First-principles data

- FeCo2Zn in Fm-3m: PBEsol largest atomic magnetic moment 2.59 Bohr magnetons, net magnetization 1.25 T, modulus of the electron spin polarization P(E_F) 55 %, FM stabilisation energy against the most favourable competing order 114 meV per magnetic atom
- NbV2O3 in P4/mmm: r2SCAN modulus of rigidity 134 GPa, Young's modulus 336 GPa
- orthorhombic BeSiN2 in Pna2_1, #33: HSE06 magnetization M 0.00 μB/atom
- Pt6RhY4Ge6 in Im-3m, #229: r2SCAN volume per atom 17.9 Å³ per atom
- Sr2Mg3ZnP4 in P3m1, (11-20) surface: r2SCAN E_surf 0.90 J/m^2
- WO2 in Pbcn, #60: HSE06 magnetization M 0.00 μB/atom
- MoGa2O6 in P-1, #2: r²SCAN+U volume per atom 10.9 Å³ per atom
- VGaO2 in R-3m, #166: r2SCAN crystal density 5.64 g/cm3, decomposition energy ΔE_d (compound minus competing phases) 146 meV per atom, E_coh 5.27 eV per atom, electronic DOS g(E_F) 0.25 per eV per atom
- Cu3ScO3 in C2221: r²SCAN+rVV10 heat of formation -1.67 eV per atom
- GaFe3K4O8 in P2_1/c, #14: r²SCAN+U crystal density 3.57 g/cm3, decomposition energy ΔE_d (compound minus competing phases) 29 meV per atom
- rock-salt CsF in Fm-3m: r2SCAN volume per atom 27.2 Å³ per atom; vs experimental value: volume = 27.11 Å³/atom (diffraction)
- AlInBeSiS6 in P3_1, #144: r2SCAN heat of formation -0.93 eV per atom
- SnZn3O5 in P6_3/mmc, #194: r²SCAN+rVV10 heat of formation -1.57 eV per atom
- WC-type MoN in P-6m2: r²SCAN+DMFT at 600 K minimum of the magnetic-ion character at the VBM and at the CBM (DMFT, 0 if gapless or if the gap is set by a wide band) 0.00 %
- LaVP2 in Pcca: r²SCAN+rVV10 magnetization M 0.09 μB/atom
- GaCdTe2I in Cm, #8: HSE06 theoretical band gap 1.94 eV
- Ga6FeLa2 in Fm-3m, #225: PBEsol volume per atom 19.1 Å³ per atom
- Ir6Ba7O19 in C2/m, #12: r2SCAN magnetization M 0.00 μB/atom
- Ga3Ni2Mn (10-10) surface in P-3m1, #164: r2SCAN E_surf 1.23 J/m^2
- RuTiTeO7 in P6_3mc, #186: r²SCAN+rVV10 (remark: without spin-orbit coupling) theoretical band gap 0.08 eV
- ZrLaO2 in C2/m, #12: r2SCAN heat of formation -2.97 eV per atom
- Mo2YN3 in Cmcm, #63: r2SCAN heat of formation -0.70 eV per atom
- HgGeMoBr6 in P-1, #2: r²SCAN+rVV10 heat of formation -0.63 eV per atom
- Ru3VGe2 (10-12) surface in P-3m1, #164: r2SCAN E_surf 1.54 J/m^2
- Ti2HfS6 in P-31m, #162: HSE06 theoretical smallest direct band-gap energy E_g,dir 1.58 eV, theoretical band gap including spin-orbit coupling 0.90 eV
- WTiB2 in I4_1md, #109: r2SCAN crystal density 10.27 g/cm3, E_coh 7.07 eV per atom, electronic DOS g(E_F) 0.21 per eV per atom
- Ba2C3 in C2/m, #12: r2SCAN volume per atom 20.8 Å³ per atom
- CaSnC2O6 in P2_1/c, #14: r2SCAN volume per atom 12.3 Å³ per atom
- VO in R-3m, (11-3) surface: r2SCAN E_surf 1.74 J/m^2
- Cu3MnGa2Rh2O9 in P-6m2: r²SCAN+U net magnetisation per magnetic atom with non-collinear spins allowed 0.00 Bohr magnetons
- LiBC2O6 (010) surface in C2, #5: r2SCAN E_surf 0.67 J/m^2
- Sc4YN5 in P4/nmm, #129: r2SCAN magnetization M 0.00 μB/atom